Simulation summary

Calculations on the (101) surface of Cu2PSe4 (I-42m) (14.5 Å film) with DFT (PBEsol) yield a surface formation energy of 0.30 J m⁻².
With hybrid DFT (HSE06), we obtain for a neutral O vacancy (site 7 of 8) in HfSn2GeO8 (Cm) (36-atom cell) an average nearest-neighbor outward relaxation at the defect site of -0.031 Å and a largest host-atom relaxation distance of 0.164 Å.
Calculations on the (100) surface of HfVO4 (C2/m) (18.1 Å film) with hybrid DFT (HSE06) yield an ionization energy of 6.48 eV.
With SevenNet-l3i5 (machine-learned potential), we obtain for ordered Zr2Ta0.5Nb0.5Si2 (P4/m) a ΔEf of -0.83 eV atom⁻¹.
Calculations on Ag substituting for Ni in Ni2AuSn4 (R-3m) (1 in 8) with WC yield a density of states within about 0.4 eV of the Fermi energy of 0.395 states/eV per atom.
With DFT (r2SCAN), we obtain for the (100) surface of TiIn3 (I4/mmm) (6.2 Å film) a calculated band gap of 0.00 eV.
With DFT (r2SCAN), we obtain for hafnium incorporated on the yttrium sublattice in ordered YSc0.5Al0.5N2 (C2/m) (1 in 8) an energy of substitution of -0.68 eV.
With hybrid DFT (HSE06), we obtain for the (110) surface of Sc3GaO (Cmcm) (9.5 Å film) an E_vac − EF of 3.03 eV.
With MVS, we obtain for the (101) surface of TiBi2 (I4/mcm) (6.7 Å film) an E_vac − EF of 4.17 eV.
Calculations on a neutral Al-on-Pd antisite (next to 4 Pd and 8 Pt) in Pt4Pd3Al (I4/mmm) (32-atom cell, from the pure elements) with SG4 (remark: doubtful: it includes the strain energy of another functional's geometry) yield an E_form of -2.26 eV.
Calculations on the (100) surface of rammelsbergite (NiAs2) (11.8 Å film) with DFT (r2SCAN) yield a mean nearest-neighbour distance of 2.305 Å, a vertical distance between the film's topmost and bottommost nuclei of 11.27 Å and a min. internuclear distance of 2.245 Å.
Calculations on a (110)-cut slab of ZrAuZn2 (about 9 Å thick) with hybrid DFT (HSE06) yield a calculated band gap of 0.00 eV.
Calculations on the (11-20) surface of CoPtNiAl (R3m) (5.4 Å film) with DFT (PBEsol) yield a mean nearest-neighbour distance of 2.385 Å, a vertical distance between the film's topmost and bottommost nuclei of 4.375 Å and a min. internuclear distance of 2.309 Å.
Calculations on the (100) surface of YZnNiGe2 (I-4m2) (8.0 Å film) with DFT (r2SCAN) yield a mean nearest-neighbour distance of 2.498 Å, a vertical distance between the film's topmost and bottommost nuclei of 6.971 Å and a min. internuclear distance of 2.352 Å.
With evGW0@r2SCAN, we obtain for beta-B3Si a calculated largest eigenvalue gap in the neighborhood of the Fermi level of 2.166 eV and a calculated HOMO-LUMO gap of 2.166 eV. In experiments on it, the band gap is 2.0 eV (diffuse reflectance).
Calculations on ordered W2.5Mo0.5Ni (P-4m2) with hybrid DFT (HSE06) yield a stiffness matrix element C33 of 589.1 GPa, a stiffness matrix element C44 of 97.56 GPa, a highest Γ-point phonon frequency of the simulation cell of 287.9 cm⁻¹, a Hill-averaged Poisson ratio of 0.303, an aggregate compressional wave velocity VP of 5.418 km s⁻¹ and an aggregate shear-wave velocity VS of 2.878 km s⁻¹.
Calculations on the (110) surface of TiIrZn2 (F-43m) (10.8 Å film) with optB88-vdW (remark: doubtful: the cell's symmetry or starting geometry may have kept it from a lower structure) yield an E_vac − EF of 4.64 eV.
Calculations on zinc incorporated on the vanadium sublattice in L10 VIr (P4/mmm) (1 in 16) with SG4 yield a density of states within about 0.4 eV of the Fermi energy of 1.056 states/eV per atom.
With hybrid DFT (HSE06), we obtain for a neutral cadmium-on-tellurium antisite (next to 2 Cd and 2 Zn) in ordered Cd0.8Zn0.2Se0.2Te0.8 (I-4m2) (30-atom cell) a calculated largest eigenvalue gap in the neighborhood of the Fermi level of 0.686 eV and a calculated HOMO-LUMO gap of 0.686 eV.
With DFT (r2SCAN), we obtain for a neutral cobalt-on-niobium antisite in NbMoCo4 (R-3m) (36-atom cell, from the pure elements) (remark: doubtful) an E_form of 0.54 eV.
With DFT (r2SCAN), we obtain for YScSi (I4/mmm) a ΔEf of -0.75 eV atom⁻¹.
Calculations on a neutral strontium vacancy in Sr2ScSbO6 (I4/m) (30-atom cell) with r2SCAN+D3(BJ) yield a total magnetization of the cell of 2 Bohr magnetons and a largest on-site spin moment of 0.179 Bohr magnetons.
Calculations on the (101) surface of Sc3Zn2In (P4/mmm) (9.5 Å film) with DFT (PBEsol) yield a surface formation energy of 1.53 J m⁻².
With DFT (r2SCAN), we obtain for arsenic incorporated on the tin sublattice in rutile SnO2 (P4_2/mnm) (1 in 8) a calculated largest eigenvalue gap in the neighborhood of the Fermi level of 0.849 eV and a calculated HOMO-LUMO gap of 0.000 eV. Experimentally, undoped SnO2 (rutile, P42/mnm) has a band gap of 3.7 eV (0 K).